DFT results

According to r2SCAN+D4, AsTeCl in P3m1 has a ρ of 4.89 g/cc.

At the r²SCAN level, Li4Mn3GeP2 in P4mm shows a largest local moment of 3.86 μB, a net magnetization of 0.00 T and a FM stabilisation energy against the most favourable competing order of -401 meV per magnetic atom.

At the r2SCAN+rVV10 level, HgIrTe2Cl in Pc shows a net magnetic moment μ of 0.0 μB per atom.

According to r2SCAN+rVV10, ZrBr2 in P-1 has a formation energy of -1.5 eV atom⁻¹. When ZrBr2 (phase not stated) is measured, the formation enthalpy is -410 kJ/mol.

According to HSE06, KNaSO4 in Ama2 has an energy relative to competing phases of 28 meV/atom.

According to r2SCAN+rVV10, Cs2HgCdF6 in Fm-3m has a net magnetic moment μ of 0.0 μB per atom.

At the r2SCAN+rVV10 level, Cs3Al4Rh2F21 in C222_1 shows a V/N of 14 Å^3/atom.

At the PBE level, Bi3O3ClF2 in Pmn2_1 shows a calculated Eg of 2.9 eV.

According to r2SCAN+U, Ag3Ni2F7 in Cm has a net magnetic moment μ of 0.0 μB per atom.

According to r²SCAN, LaLuSb in I4/mmm has a calculated Eg of 0.0 eV.

According to r2SCAN+rVV10, MoP3S2 in P-3m1 has a net magnetic moment μ of 0.0 μB per atom.

At the PBE level, Li2PtO3 in C2/m shows a ρ of 7.40 g/cc, an energy relative to competing phases of -131 meV/atom and a cohesive energy of 4.36 eV atom⁻¹.

According to r²SCAN, LiYTiO4 in Pbcm has a net magnetic moment μ of 0.0 μB per atom.

At the PBE level, Ga2BiSb in R3m shows a ρ of 6.15 g/cc, an energy relative to competing phases of 11 meV/atom, a cohesive energy of 2.69 eV atom⁻¹ and a N(EF) of 0.052 per eV per atom.

At the r2SCAN+rVV10 level, (CO2)(Br2) in C2/m shows a ρ of 2.76 g/cc and a cohesive energy of 4.03 eV atom⁻¹.

At the HSE06 level, NaAgS in P4_222 shows a calculated Eg of 2.8 eV.

At the r2SCAN+U level, FeRe2O8 in C2/m (remark: the magnetic order is undecided) shows a net magnetic moment μ of 0.4 μB per atom.

According to r²SCAN, NaAg2 in Fd-3m has a formation energy of -0.1 eV atom⁻¹.

According to r2SCAN+rVV10, CsMnCu3As2 in P-3m1 has a largest local moment of 3.77 μB, a net magnetization of 0.00 T, a magnitude of the spin polarization at the Fermi level of 0.0 % and a FM stabilisation energy against the most favourable competing order of -68 meV per magnetic atom.

At the HSE06 level, K2Si2O5 in I2_13 shows a calculated Eg (direct) of 5.79 eV.

At the r2SCAN+rVV10 level, NdC4SeI in Pm (no spin) shows a ρ of 4.46 g/cc.

At the r²SCAN level, Mn4Fe4Co7Si5 in P1 shows a largest local moment of 3.03 μB, a net magnetization of 1.24 T, a magnitude of the spin polarization at the Fermi level of 100 % and a FM stabilisation energy against the most favourable competing order of 44 meV per magnetic atom.

According to r²SCAN, La2Rh3Ga in R-3m has a modulus of elasticity in shear of 41 GPa and a Young's modulus of 110 GPa.

According to HSE06, Mg2NbN3 in Cmc2_1 has a calculated Eg (direct) of 3.96 eV.

According to r²SCAN, MgB2ON2 in Cmc2_1 has a formation energy of -1.6 eV atom⁻¹.

According to r2SCAN+rVV10, Te6ICl2 in Cm has a calculated Eg of 0.8 eV.

According to r²SCAN, Gd2Ni7 in R-3m has a formation energy of -0.3 eV atom⁻¹.

At the r2SCAN+rVV10 level, 2H-WSeS shows a ρ of 8.33 g/cc, an energy relative to competing phases of 15 meV/atom and a cohesive energy of 5.48 eV atom⁻¹.

According to r²SCAN, TlOF in C2/c has a ρ of 9.30 g/cc and a cohesive energy of 3.29 eV atom⁻¹. In experiments on TlOF (cubic, I213), the density is 9.9 g/cm³.

At the r2SCAN+U+rVV10 level, RbVMoF6 in Pmmm shows a net magnetic moment μ of 0.0 μB per atom.

At the r²SCAN level, Li6CoCl8 Suzuki phase shows a degree of spin polarisation of a current flowing in the best direction of 0.0 %, a largest altermagnetic splitting between spin-up and spin-down bands of 0.00 eV and an average altermagnetic (AM) splitting of opposite-spin bands of 0.000 eV.

According to r²SCAN, MnSnF6 in R-3 has a V/N of 14 Å^3/atom. In experiments on it, the volume is 14.93 Å³/atom (diffraction).